DFT results

| crystal | symmetry | system | method | remark | result | observed |
|---|---|---|---|---|---|---|
| Sr2LaTaO6 | R-3 | at the lattice parameters of Ba2LaTaO6 | BLYP | - | theoretical E_g (direct) 3.818 eV | - |
| SiAsS3 | C2/m | - | GW (G0W0@PBE) | - | theoretical E_g (direct) 2.517 eV; median photon energy hν for optical transitions 5.072 eV | - |
| ordered In0.25Al0.5Ga0.25As0.5Sb0.5 | Cm | - | r²SCAN | - | theoretical E_g (direct) 0.762 eV | - |
| yavapaiite-type SrGeP2O8 | C2/m | - | HSE | - | theoretical E_g (direct) 6.644 eV; hole effective mass (harmonic mean over directions) 1.843 m_0 | - |
| Ti4PtS10 | C2/m | - | evGW@r2SCAN | - | theoretical E_g (direct) 1.369 eV | - |
| wurtzite ZnTe | P63mc | +1% uniaxial strain along [11-20] | HSE | - | theoretical E_g (direct) 2.136 eV; hole effective mass (harmonic mean over directions) 0.316 m_0; strain-induced change in total energy 0.213 meV atom⁻¹; uniaxial stress (tension positive) 0.636 GPa | ZnTe (P63mc): band gap 2.3 eV (nanostructure, micro-photoluminescence of single nanowires at room temperature); unstrained ZnTe (zincblende, F-43m): hole mass 0.65 m_e (300 K) |
| Pb2HgO2Cl2 | C2/m | (010)-plane biaxial strain: +1.2% | HSE | - | theoretical E_g (direct) 3.529 eV; median photon energy hν for optical transitions 7.387 eV | - |
| WSe2 | P-6m2 | at 8 GPa | HSE06+D3 | - | theoretical E_g (direct) 2.451 eV; hole effective mass (harmonic mean over directions) 0.934 m_0 | WSe2 (2H (Bernal-stacked) bilayer, P63/mmc): hole mass 0.38 m_e (few layers, 2 layers, scanning SET compressibility); WSe2 (P63/mmc) at ambient pressure: smallest direct gap 1.62 eV (spectroscopic ellipsometry) |
| Au2ZnGeSe4 | Pmn2_1 | - | HSE | - | theoretical E_g (direct) 1.343 eV | - |
| C6H4N2O4 | P2_1/c | at 1.5 GPa | r2SCAN+D3(BJ) | - | theoretical E_g (direct) 2.557 eV | - |
| Ba2GeS3 | C2/c | on the lattice of Sr2GeS3 | HSE | - | theoretical E_g (direct) 2.627 eV; median photon energy hν for optical transitions 5.720 eV | - |
| LiNbO2 | P63/mmc | - | HSE | - | theoretical E_g (direct) 2.466 eV; hole effective mass (harmonic mean over directions) 0.627 m_0 | - |
| CdZn5SSe5 | P3m1 | -2.4% uniaxial strain along [11-20], other dimensions held | r2SCAN0 | - | theoretical E_g (direct) 3.300 eV | - |
| TlYbSe2 | P6_3/mmc | - | ωB97X | 4f levels left out | theoretical E_g (direct) 6.785 eV | - |
| AgYS2O8 | C2/m | at the lattice parameters of AgInS2O8 | r2SCAN0 | - | theoretical E_g (direct) 6.692 eV; median photon energy hν for optical transitions 14.78 eV | - |
| Sn3Ge3Se5Te | P4mm | +1.6% biaxial strain in the (001) plane, other dimensions held | r²SCAN | - | theoretical E_g (direct) 0.524 eV | - |
| In7P5As2 | I-4m2 | (100)-plane biaxial strain: +4.5% | r²SCAN | doubtful: the gap is so narrow that the bands may be crossed or inverted | theoretical E_g (direct) 0.016 eV | - |
| scheelite-type hafnium germanate | - | - | HSE | - | theoretical E_g (direct) 6.323 eV | - |
| C8H6N2O2S4 | P-1 | at 1 GPa | PBEsol+D3(BJ) | - | theoretical E_g (direct) 1.160 eV | - |
| CdHg3MgSe5 | Imm2 | - | GGA-PBEsol | doubtful: the gap is so narrow that the bands may be crossed or inverted | theoretical E_g (direct) 0.025 eV | - |
| YInOSe2 | P4/nmm | - | r2SCAN+SOC | - | theoretical E_g (direct) 1.053 eV | - |
| InB4N5 | I-4 | - | MS-PBEl | - | theoretical E_g (direct) 5.057 eV | - |
| Cs2SrSnGeSe4 | Cm | - | GW (G0W0@r2SCAN) | - | theoretical E_g (direct) 1.928 eV | - |
| TaNbN2 | Imm2 | -3% biaxial strain in the (001) plane | vdW-DF2 | doubtful | theoretical E_g (direct) 0.861 eV | - |